Calculated properties

crystal	symmetry	system	experiment	functional	remark	result
cobalt diphosphide	P2_1/c, no. 14	-	band gap 0.34 eV (powder, temperature dependence of resistivity)	r2SCAN+rVV10//rev-vdW-DF2	on a k-mesh that can miss the band edges	theoretical band gap Eg 0.58 eV
an isolated pair of neutral Sr and Bi atoms	-	lowest electronic state found, head-on collision, by centre-of-mass energy	-	scalar-relativistic r2SCAN	not checked against measurements; lacks spin-orbit coupling, which matters here	distance of closest approach at 1 eV 2.374 Å; distance of closest approach at 3 eV 2.191 Å; distance of closest approach at 10 eV 1.912 Å; distance of closest approach at 30 eV 1.613 Å; distance of closest approach at 100 eV 1.280 Å
gas-phase ion-pair formation e⁻ + AlMe2(vinyl) → AlMe(vinyl)⁺ + CH3⁻ + e⁻	-	-	-	B2GP-PLYP-D3(BJ)//ωB97X-D3(BJ)	not checked against measurements	thermochemical threshold at 0 K 9.68 eV
the reaction SiBr2N(CH3)2* → SiBrN(CH3)2* + Br* on Si-terminated tetragonal MoSi2(112)	-	-	-	RPBE//rev-vdW-DF2	-	forward activation barrier from the adsorbed reactant 0.07 eV